Cu₃Ni [#123] / r2SCAN meta-GGA / mean atomic volume 11 Å^3/atom
ordered Al₀.₂₅In₀.₇₅Sb [#215] / PET-OMAD-S (machine-learned potential) / mean atomic volume 33 Å^3/atom
B2 GaRu / r2SCAN meta-GGA / mean atomic volume 13 Å^3/atom; vs measured: volume 13.64 Å³/atom (diffraction)
scheelite-type CaO₄W / DFT (PBEsol) / mean atomic volume 13 Å^3/atom; vs measured: volume 13.02 Å³/atom (298 K, diffraction)